Calculated properties

HSE06 hybrid DFT gives TlBiF₄ (P4/mmm, no. 123) a mean atomic volume of 17.9 Å³/atom.

PET-MAD-S 1.6 (machine-learned potential) gives RuPb2 (I4/mcm) (at 6 GPa) a mean atomic volume of 20.8 Å³/atom.

DFT-LDA gives Zn6S3SeTe2 (P3m1) a mean atomic volume of 22.0 Å³/atom.

rev-vdW-DF2 gives M-YTaO4 (C2/c) a mean atomic volume of 12.3 Å³/atom. Experimentally, YTaO4 (P2/c) has a volume of 12.22 Å³/atom (diffraction).

HSE06 hybrid DFT gives CdHgZn2S4 (Cm) (at 4 GPa) a mean atomic volume of 21.5 Å³/atom.

DFT-LDA predicts that K2NaBi (F-43m) has a mean atomic volume of 31.8 Å³/atom.

rVV10 gives Hf₃C₂N (P3̄m1, no. 164) a mean atomic volume of 12.5 Å³/atom.

r²SCAN+rVV10 predicts that beryllium selenide (BeSe) (P3̄m1, no. 164) has a mean atomic volume of 18.5 Å³/atom.